Crystal  Symmetry  measured  Method  Result
antiperovskite CFe3Zn  -  -  DFT (PBEsol)  density 7.859 g/cm3; average nearest-neighbor distance ⟨dNN⟩ 2.018 angstrom; lattice constant a 3.727 angstrom; ⟨d⟩ from the Fe site to its 2 NNs 1.863 angstrom
CaC2-II  C2/c  density 2.17 g/cm³ (II, X-ray density), a = 6.6, b = 4.19, c = 7.31 Å (83 K, on the paper's own axes)  r2SCAN meta-GGA  density 2.196 g/cm3; average nearest-neighbor distance ⟨dNN⟩ 1.692 angstrom; lattice constant a 6.606 angstrom; unit-cell parameter b 4.173 angstrom; c-axis lattice parameter 7.342 angstrom; angle β between the conventional lattice vectors a and c 106.7 °
CdMgAl4O8  F-43m  -  DFT (PBE)  density 4.277 g/cm3; average nearest-neighbor distance ⟨dNN⟩ 1.960 angstrom; lattice constant a 8.333 angstrom; ⟨d⟩ from the Mg site to its 4 NNs 2.009 angstrom
Hf3O8Zr  Cmmm  -  DFT (PBEsol)  density 8.329 g/cm3; average nearest-neighbor distance ⟨dNN⟩ 2.085 angstrom; lattice constant a 6.835 angstrom; unit-cell parameter b 6.842 angstrom; c-axis lattice parameter 6.435 angstrom; ⟨d⟩ from the Hf site to its 6 NNs 2.085 angstrom
rock-salt SnSb  Fm-3m  density 6.94 g/cm³ (B1), a = 6.13 Å (NaCl type)  DFT (PBEsol)  density 7.077 g/cm3; average nearest-neighbor distance ⟨dNN⟩ 3.044 angstrom; lattice constant a 6.089 angstrom; ⟨d⟩ from the Sb site to its 6 NNs 3.044 angstrom
zinc-blende CdTe  F-43m  density 5.86 g/cm³ (cubic), a = 6.477 Å  r2SCAN meta-GGA  density 5.653 g/cm3; average nearest-neighbor distance ⟨dNN⟩ 2.840 angstrom; lattice constant a 6.558 angstrom; shortest interatomic distance involving Cd 2.840 angstrom
WTiMo2Se8  Pm  -  PBE+D3(BJ)  density 7.176 g/cm3; average nearest-neighbor distance ⟨dNN⟩ 2.538 angstrom; lattice constant a 5.865 angstrom; unit-cell parameter b 3.318 angstrom; c-axis lattice parameter 12.67 angstrom; angle β between the conventional lattice vectors a and c 97.93 °
VSiC2  Pm  -  DFT (PBE)  density 3.854 g/cm3; average nearest-neighbor distance ⟨dNN⟩ 1.906 angstrom; lattice constant a 5.492 angstrom; unit-cell parameter b 3.125 angstrom; c-axis lattice parameter 12.93 angstrom; angle β between the conventional lattice vectors a and c 90.19 °
BHfRu  P-62m  -  DFT (PBEsol)  density 12.66 g/cm3; average nearest-neighbor distance ⟨dNN⟩ 2.386 angstrom; lattice constant a 6.463 angstrom; c-axis lattice parameter 3.157 angstrom; ⟨d⟩ from the Ru site to its 12 NNs 2.633 angstrom
In2N4ScY  Cm  -  DFT (PBE)  density 6.639 g/cm3; average nearest-neighbor distance ⟨dNN⟩ 2.307 angstrom
Ga4NP3  P-43m  -  DFT (PBEsol)  density 4.548 g/cm3; average nearest-neighbor distance ⟨dNN⟩ 2.154 angstrom; lattice constant a 5.203 angstrom; ⟨d⟩ from the N site to its 4 NNs 2.049 angstrom
BaSrTi2O6  Amm2  -  DFT (PBEsol)  density 5.601 g/cm3; average nearest-neighbor distance ⟨dNN⟩ 2.096 angstrom; lattice constant a 7.540 angstrom; unit-cell parameter b 3.069 angstrom; c-axis lattice parameter 10.68 angstrom; ⟨d⟩ from the Ti site to its 6 NNs 1.994 angstrom
GeRu4Si  P-6m2  -  DFT (PBEsol)  density 10.47 g/cm3; average nearest-neighbor distance ⟨dNN⟩ 2.477 angstrom; lattice constant a 4.198 angstrom; c-axis lattice parameter 5.248 angstrom; average distance from the Ru site to its first coordination shell 2.682 angstrom
AgAuBiK4Sb  Cm  -  DFT (PBEsol)  density 4.891 g/cm3; average nearest-neighbor distance ⟨dNN⟩ 3.122 angstrom; lattice constant a 8.093 angstrom; unit-cell parameter b 10.52 angstrom; c-axis lattice parameter 6.317 angstrom; angle β between the conventional lattice vectors a and c 90.56 °
GeHfO6Zr  P3m1  -  DFT (PBE)  density 7.680 g/cm3; average nearest-neighbor distance ⟨dNN⟩ 2.124 angstrom; lattice constant a 3.552 angstrom; c-axis lattice parameter 8.672 angstrom; ⟨d⟩ from the Ge site to its 8 NNs 2.118 angstrom
CdHgSe2  P3m1  -  DFT (PBEsol)  density 6.835 g/cm3; average nearest-neighbor distance ⟨dNN⟩ 2.645 angstrom; lattice constant a 4.327 angstrom; c-axis lattice parameter 7.057 angstrom; ⟨d⟩ from the Cd site to its 4 NNs 2.642 angstrom